Simulation summary

B2CaMnO5 in P2_1/c by r2SCAN+U => maximum local magnetic moment 4.25 Bohr magnetons, saturation magnetisation μ_0M_s 0.00 T, magnetic energy difference ΔE = E_other − E_FM (lowest-energy other order) -21 meV per magnetic atom
Ag7Br48Cs16Nd8Sn in Fm-3m by HSEsol (remark: 4f moments left out; the magnetic order is undecided) => maximum local magnetic moment 0.18 Bohr magnetons, saturation magnetisation μ_0M_s 0.00 T
Cl3Zr in C2/m by r2SCAN+rVV10 => maximum local magnetic moment 0.25 Bohr magnetons, saturation magnetisation μ_0M_s 0.00 T
Mg2V3O9 in Cc by r2SCAN+U => maximum local magnetic moment 0.69 Bohr magnetons, saturation magnetisation μ_0M_s 0.00 T, magnetic energy difference ΔE = E_other − E_FM (lowest-energy other order) -2 meV per magnetic atom
MnRu16Si15 in Fm-3m by r²SCAN (remark: the magnetic order is undecided) => maximum local magnetic moment 3.77 Bohr magnetons, saturation magnetisation μ_0M_s 0.13 T, spin polarization ratio at the Fermi energy (absolute value) 28 %
CuGdS2 in P2_1/c by HSE (remark: the magnetic order is undecided) => maximum local magnetic moment 6.99 Bohr magnetons, saturation magnetisation μ_0M_s 0.00 T, magnetic energy difference ΔE = E_other − E_FM (lowest-energy other order) 0.0 meV per magnetic atom
Ba4GaO in P2_1/m by r²SCAN (remark: the magnetic order is undecided) => maximum local magnetic moment 0.16 Bohr magnetons, saturation magnetisation μ_0M_s 0.00 T, spin polarization ratio at the Fermi energy (absolute value) 0.00 %, magnetic energy difference ΔE = E_other − E_FM (lowest-energy other order) -3 meV per magnetic atom
Co2Na3O6Sb in C2/m by r2SCAN+U (remark: the magnetic order is undecided) => maximum local magnetic moment 2.62 Bohr magnetons, saturation magnetisation μ_0M_s 0.53 T, magnetic energy difference ΔE = E_other − E_FM (lowest-energy other order) 0.0 meV per magnetic atom [measured: ordered moment 1.79 μB (for Co, 1.5 K, neutron powder diffraction)]
Mn2Rh in Cmcm by r2SCAN+rVV10 => maximum local magnetic moment 3.74 Bohr magnetons, saturation magnetisation μ_0M_s 0.00 T, spin polarization ratio at the Fermi energy (absolute value) 0.00 %, magnetic energy difference ΔE = E_other − E_FM (lowest-energy other order) -303 meV per magnetic atom
BiInNb6 in Pm-3 by r²SCAN (remark: the magnetic order is undecided) => maximum local magnetic moment 0.06 Bohr magnetons, saturation magnetisation μ_0M_s 0.05 T, spin polarization ratio at the Fermi energy (absolute value) 9 %, magnetic energy difference ΔE = E_other − E_FM (lowest-energy other order) 0.0 meV per magnetic atom
Co2Te3O8 in C2/c by r2SCAN+U => maximum local magnetic moment 2.59 Bohr magnetons, saturation magnetisation μ_0M_s 0.00 T, magnetic energy difference ΔE = E_other − E_FM (lowest-energy other order) -15 meV per magnetic atom
La2Ru2U in P4/mbm by r²SCAN => maximum local magnetic moment 1.18 Bohr magnetons, saturation magnetisation μ_0M_s 0.00 T, spin polarization ratio at the Fermi energy (absolute value) 0.00 %, magnetic energy difference ΔE = E_other − E_FM (lowest-energy other order) -15 meV per magnetic atom
Cu7Lu24O48W in P1 by r2SCAN+U => maximum local magnetic moment 0.66 Bohr magnetons, saturation magnetisation μ_0M_s 0.01 T, magnetic energy difference ΔE = E_other − E_FM (lowest-energy other order) 4 meV per magnetic atom
Fe11O12 in P-1 by r2SCAN+U+rVV10 => maximum local magnetic moment 3.87 Bohr magnetons, saturation magnetisation μ_0M_s 0.00 T, magnetic energy difference ΔE = E_other − E_FM (lowest-energy other order) -54 meV per magnetic atom
Fe5Ni7 in P4/mmm by r²SCAN => maximum local magnetic moment 3.14 Bohr magnetons, saturation magnetisation μ_0M_s 1.70 T, spin polarization ratio at the Fermi energy (absolute value) 49 %, magnetic energy difference ΔE = E_other − E_FM (lowest-energy other order) 45 meV per magnetic atom
Al2Co3Ga2 in R-3m by r²SCAN => maximum local magnetic moment 0.93 Bohr magnetons, saturation magnetisation μ_0M_s 0.00 T, spin polarization ratio at the Fermi energy (absolute value) 0.00 %, magnetic energy difference ΔE = E_other − E_FM (lowest-energy other order) -8 meV per magnetic atom